Crystal & Space group & Functional & Remark & Result & experiment \\
\hline
tetragonal Cu₃VO₄ (copper(I) vanadate) & I4̄2m & hybrid DFT (HSE06) & - & calculated lowest direct bandgap 2.01 eV & optical gap 1.17 eV (roughly, at an unstated temperature, by diffuse reflectance, on a powder) \\
SrCaSn & P4/nmm & r2SCAN+rVV10 & - & calculated lowest direct bandgap 0.78 eV & - \\
BaI4 & Cmcm & hybrid DFT (HSE06) & - & calculated lowest direct bandgap 2.13 eV & - \\
monoclinic CsAsSe₂ & P2₁/c & hybrid DFT (HSE06) & - & calculated lowest direct bandgap 2.57 eV & - \\
trigonal PbAg₄SI₄ & P3m1 & PBE0 & - & calculated lowest direct bandgap 2.58 eV; calculated density 5.81 g/cm^3 & - \\
monoclinic Ti₂LaO₅F & Cm & hybrid DFT (HSE06) & - & calculated lowest direct bandgap 5.12 eV & - \\
GeS & Cmcm & hybrid DFT (HSE06) & - & calculated lowest direct bandgap 0.71 eV & GeS (Pnma): smallest direct gap 1.6 eV (single crystal, room-temperature absorption) \\
tetragonal Mg₄RbSb₃ & P4/mmm & hybrid DFT (HSE06) & - & calculated lowest direct bandgap 1.58 eV & - \\
orthorhombic InCsBr₄ & Pnma & hybrid DFT (HSE06) & - & calculated lowest direct bandgap 4.19 eV & - \\
NbSCl & R3m & PBE+D3 & - & calculated lowest direct bandgap 0.98 eV & - \\
trigonal RbAlMo₂O₈ (rubidium aluminum molybdate) & P3̄m1 & hybrid DFT (HSE06) & - & calculated lowest direct bandgap 5.42 eV & - \\
trigonal Al₃La₆LiSe₁₄ & P3 & hybrid DFT (HSE06) & - & calculated lowest direct bandgap 3.03 eV & - \\
RaBaNH & R-3m & r2SCAN+rVV10 & - & calculated lowest direct bandgap 1.55 eV & - \\
tetragonal Bi₃O₂S₃ & I4/mmm & hybrid DFT (HSE06) & - & calculated lowest direct bandgap 0.84 eV & - \\
LiBrF2 & C2/m & r2SCAN+rVV10 & - & calculated lowest direct bandgap 1.79 eV & - \\
half-Heusler YNiBi & F-43m & hybrid DFT (HSE06) & - & calculated lowest direct bandgap 1.24 eV & - \\
Ra2MgF6 & P-3m1 & hybrid DFT (HSE06) & - & calculated lowest direct bandgap 8.97 eV & - \\
monoclinic Zn(HCO₂)(OH) & Cc & hybrid DFT (HSE06) & - & calculated lowest direct bandgap 6.64 eV & - \\
rhombohedral Cu₂CaLi₂P₂ & R3̄m & hybrid DFT (HSE06) & - & calculated lowest direct bandgap 1.87 eV; calculated density 3.70 g/cm^3; energy relative to competing phases -9 meV atom⁻¹ & - \\
RbAlTe2 & C2/c & DFT (r2SCAN) & - & calculated lowest direct bandgap 2.74 eV & - \\
trigonal Zr(SO₄)₂ (zirconium sulfate) & P3̄m1 & DFT (PBEsol) & - & calculated lowest direct bandgap 3.89 eV & - \\
ZnI2·H2O & P21 & DFT (r2SCAN) & - & calculated lowest direct bandgap 2.99 eV; calculated band-gap energy (incl. SOC) 2.87 eV & - \\
hexagonal DyAlO₃ (dysprosium aluminate) & P6₃/mmc & DFT (r2SCAN) & 4f levels left out & calculated lowest direct bandgap 4.63 eV & - \\
monoclinic GeOF₂ & Cc & hybrid DFT (HSE06) & - & calculated lowest direct bandgap 5.01 eV & - \\
monoclinic ordered GeI₀.₅Cl₁.₅ & P2₁/m & hybrid DFT (HSE06) & - & calculated lowest direct bandgap 2.99 eV & - \\
orthorhombic PbRa₂F₆ & Immm & DFT (r2SCAN) & - & calculated lowest direct bandgap 5.66 eV & - \\
orthorhombic HgCsI₂Br & Pmm2 & hybrid DFT (HSE06) & - & calculated lowest direct bandgap 2.51 eV & - \\
rhombohedral RbBr₂Cl & R3m & hybrid DFT (HSE06) & - & calculated lowest direct bandgap 3.50 eV & - \\
trigonal NaK₃P₂O₆F₂ & P3̄m1 & hybrid DFT (HSE06) & - & calculated lowest direct bandgap 6.62 eV & - \\
monoclinic ZrGeTe₃Se & P2₁/m & DFT (r2SCAN) & - & calculated lowest direct bandgap 0.26 eV; calculated band-gap energy (incl. SOC) 0.22 eV & - \\
pyrargyrite (silver thioantimonite) & - & hybrid DFT (HSE06) & - & calculated lowest direct bandgap 2.14 eV & - \\
orthorhombic Zn₂NH₂F₃ & Pnma & r2SCAN+rVV10 & - & calculated lowest direct bandgap 2.43 eV & - \\